DFT results

| Formula | Symmetry | Case | Method | Remark | Result | measured |
|---|---|---|---|---|---|---|
| Cd$_2$ZnSeTe$_2$ | Imm2 | - | SevenNet-0 (machine-learned potential) | - | volume 31.8 Å³/atom | - |
| TiS$_2$ | P6$_3$/mmc | freestanding sheet, 3L | PBE+D3(BJ) | doubtful: the gap is so narrow that the bands may be crossed or inverted | computed smallest direct gap 0.771 eV | - |
| TaNbCN | P3m1 | P substituting for C, 1 in 9 | MACE-MPA-0 (machine-learned potential) | - | substitution energy 1.24 eV | - |
| CsCl-type CoAl(110) surface | - | 8.0 Å slab | DFT (LDA) | - | surface energy 2.57 J/m2 | - |
| Sc3Ta3Al2N2 | Amm2 | - | rSCAN | - | density of states within about 0.4 eV of the Fermi level 0.503 states/eV per atom | - |
| ordered Sn$_{0.5}$Ge$_{0.5}$Se | Pmc2$_1$ | - | DFT (LDA) | - | shear modulus (Hill average) 23.72 GPa; Young's modulus (Hill average) 59.34 GPa; Poisson's ratio (Hill average) 0.251 | - |
| Ba$_3$CdFe$_2$O$_6$ | C2/m | - | DFT (PBE) | doubtful | density of states within about 0.4 eV of the Fermi level 0.323 states/eV per atom; spin polarisation near the Fermi level -47.15 % | - |
| TaSnS$_3$Se | Pm | - | rev-vdW-DF2 | - | formation energy -0.74 eV/atom | - |
| InTe | Fm-3m | - | DFT (PBE) | - | lattice constant a 6.287 Å; density 6.479 g/cm³; mean distance to the nearest neighbour 3.144 Å; mean distance from Te to its 6 nearest neighbours 3.144 Å | a = 6.18 Å (cubic rocksalt, 300 K, powder X-ray diffraction); InTe (tetragonal, I4/mcm): density 6.29 g/cm³ |
| Ag$_3$Sb | Pmm2 | - | DFT (LDA) | - | volume 18.2 Å³/atom | volume 18.93 Å³/atom (diffraction) |
| Cd2SSe | P3m1 | (11-20) surface, 8.4 Å film | SCAN | doubtful: it includes the strain energy of another functional's geometry | surface energy 0.36 J/m2 | - |
| W2Mo3S3Se7 | Cm | sheet, 1 layer | rVV10 | doubtful | electron affinity 4.10 eV | - |
| C40 NbSi$_2$(0001) surface | P6$_2$22 | 10.9 Å slab | DFT (PBEsol) | - | density of states within about 0.2 eV of the Fermi level 0.753 states/eV per atom | - |
| TiSiO$_4$ | P2 | - | hybrid DFT (HSE06) | - | computed band gap 5.73 eV | - |
| Sb$_2$Ge$_2$Se$_5$ | P$\bar{3}$m1 | - | rVV10 | - | volume 26.2 Å³/atom | - |
| ordered Hf$_{0.25}$Ti$_{0.75}$N | R$\bar{3}$m | neutral V$_\text{Ti}$ (site 1 of 2), periodic cell with 32 atoms | DFT (LDA) | - | density of states within about 0.4 eV of the Fermi level 0.344 states/eV per atom | - |
| NbSiAs(100) surface | P4/nmm | 8.8 Å slab | DFT (PBE) | - | work function 4.49 eV | - |
| KCl | - | Te$_\text{Cl}$, sublattice concentration 1/16 | DFT (PBEsol) | - | lattice constant a 6.286 Å; mean distance from the doped site to its 6 nearest neighbours 3.313 Å; change in volume per atom 3.074 % | - |
| Ta$_2$Ga$_3$ | - | thin film exposing the (100) face, approx. thickness: 10 Å, orientation: {310} (parent cubic basis), substitution: In for outermost Ga | DFT (PBE) | - | density of states within about 0.2 eV of the Fermi level 0.570 states/eV per atom | - |
| C | Fd-3m | (111) surface, 4.1 Å film, hydrogen-capped | DFT (r2SCAN) | - | computed smallest direct gap 3.489 eV | bulk C (diamond, Fd-3m): smallest direct gap 7.02 eV (single crystal, 295 K, type IIb, optical) |
| La3Al2GaO9 | P-3m1 | - | SevenNet-l3i5 (machine-learned potential) | - | bulk modulus 189 GPa | - |
| PbGe$_3$ | Cmcm | - | DFT (r2SCAN) | - | volume 27.2 Å³/atom | - |
| ordered HfGe$_{0.5}$Si$_{1.5}$N$_4$ | Cm | - | DFT (PBEsol) | - | formation energy -0.95 eV/atom | - |
| CuAl | - | (110) film, about 10 Å thick, with Sn for the outermost Al | DFT (PBE) | - | computed band gap 0.00 eV | - |
| SnC | P63mc | neutral C interstitial, 36-atom cell, Sn-rich | rVV10 | doubtful: it includes the strain energy of another functional's geometry | formation energy 3.58 eV | - |
| CdMgSSe | R3m | (11-20) surface, 4.2 Å film | DFT (PBE) | - | electron affinity 3.65 eV | - |
| RuIr | P4/mmm | neutral Ir$_\text{Ru}$, Ir-rich environment, 32 atoms per supercell | DFT (PBEsol) | - | formation energy -0.10 eV | - |
| cubic LaOF(110) surface | F$\bar{4}$3m | 6.1 Å slab | DFT (LDA) | - | ionization energy 4.73 eV | - |
| Bi$_2$Te$_3$ | R$\bar{3}$m | freestanding sheet, 2L | DFT (PBE) | - | ionization energy 4.97 eV | Bi2Te3 (R-3m): ionisation energy 5.3 eV (photoemission threshold) |
| ZrMoS$_4$ | P$\bar{6}$m2 | - | optB86b-vdW | - | density of states within about 0.4 eV of the Fermi level 0.187 states/eV per atom | - |
| ordered SnS$_{1.5}$Se$_{0.5}$ | R$\bar{3}$m | - | MACE-MPA-0+D3(BJ) (machine-learned potential) | - | elastic constant C44 26.29 GPa; Poisson's ratio (Hill average) 0.256; longitudinal speed of sound in a polycrystal 4.200 km/s; transverse speed of sound in a polycrystal 2.405 km/s; elastic Debye temperature 277.8 K | - |
| ordered Ba$_{0.5}$Sr$_{0.5}$Pd$_2$As$_2$ | C2/m | neutral V$_\text{As}$ (site 2 of 2), periodic cell with 30 atoms | DFT (PBE) | - | density of states within about 0.4 eV of the Fermi level 0.475 states/eV per atom | - |